Computed values

crystal  symmetry  system  theory  V/N [Å³/atom]  measured
NbV3O8  #8  -  PBE+U  12.8  -
Al3BN4  P-43m  -  PBEsol+D3  9.2  -
L12 Ag3Au  -  -  EAM (force field)  16.8  -
TaTiAl6  #12  -  DFT (PBEsol)  15.6  -
ordered Al0.75Ga0.25Bi  #215  (001) biaxial strain, ε = +0.5%  DFT (PBEsol)  32.1  -
hafnium(IV) oxide  #137  -  PET-MAD-S 1.6 (machine-learned potential)  11.1  HfO2 (P21/c): volume 11.53 Å³/atom (diffraction)
SiZr3O8  R-3m  -  DFT (PBEsol)  10.1  -
D023 zirconium trialuminide  -  (001) biaxial strain, ε = +2%  SevenNet-l3i5 (machine-learned potential)  17.8  unstrained ZrAl3 (I4/mmm): volume 17.34 Å³/atom (diffraction)
K2Sn2Se5  C2/c  -  DFT-LDA  28.2  -
Mo6C5  #12  -  WC  11.2  -
NbWSi4  C2/m  -  DFT (PBEsol)  13.9  -
Ca4PBiO  I4mm  -  DFT (PBE)  24.8  -
ordered In0.25Ga0.375Al0.375N  #6  (001) biaxial strain, ε = -3%  PET-OMat-S (machine-learned potential)  11.8  -
Ta2NbVO10  #6  under 4.5 GPa  MACE-MPA-0 (machine-learned potential)  13.6  -
VTa2NbN4  #156  under 6 GPa  DFT (r2SCAN)  12.1  -
titanium(IV) oxide  #137  -  PET-OMat-S (machine-learned potential)  10.2  TiO2 (P42/mnm): volume 10.39 Å³/atom (diffraction)
Ba2TiNbO6  #123  -  DFT (PBEsol)  13.1  -
Ta6CN2  P312  -  DFT (r2SCAN)  13.5  -
ordered Ge0.375Si0.625  #156  (0001) biaxial strain, ε = -2%  GFN1-xTB (tight binding)  22.1  -
ordered Ba0.75Sr0.25O  #221  -  RPBE  21.6  -
Ti5RuAlC3  R3m  +3% uniaxial strain along [0001]  MACE-MPA-0 (machine-learned potential)  12.9  -
InY2AlN4  P-4m2  -  DFT (PBE)  15.2  -
Zn2SSe  P3m1  +1% biaxial strain in the (0001) plane  DFT (PBEsol)  21.0  -
TaNbO5  #31  -  PBEsol+U  13.9  -
Mg2PI  R3m  -  PBE+D3(BJ)  29.0  -
ordered Ga0.5Al0.5Sb  #8  -  PET-MAD-S 1.6 (machine-learned potential)  24.1  -
PdNi  #166  -  EAM (force field)  13.2  -
ZrWC2  #166  -  AM05  11.2  -
2H-SnS2  P-3m1  -  DFT-LDA  21.7  -
PbCdTe2  #123  under 1.5 GPa  DFT (PBE)  30.8  -
PtNi2IrGe2Si2  #6  -  PET-OMat-S (machine-learned potential)  14.3  -
Cs4GaNbBr12  #166  -  SevenNet-l3i5 (machine-learned potential)  40.1  -